{"compound": "ZnCdO2", "space_group": "P6_3/mmc", "method": "r²SCANh", "volume [Å³/atom]": 15.1}
{"compound": "SbAs3N4O4", "space_group": "P1", "method": "DFT (LDA)", "hole mass (harmonic mean over directions) [m_e]": 1.883}
{"compound": "B19 TiPt", "space_group": "Pmma", "measured": "TiPt (Pm-3m): volume = 16.26 Å³/atom (diffraction)", "method": "DFT-PBEsol", "volume [Å³/atom]": 15.1}
{"compound": "VMnGa", "space_group": "I4mm", "system": "+1.5% uniaxial strain along [001]", "method": "LAK", "density of states within about 0.2 eV of the Fermi level [states/eV per atom]": 0.924, "mean Fermi velocity [10⁵ m/s]": 2.549, "energy relative to the unstrained cell [meV/atom]": 1.362, "uniaxial stress, positive in tension [GPa]": 2.603}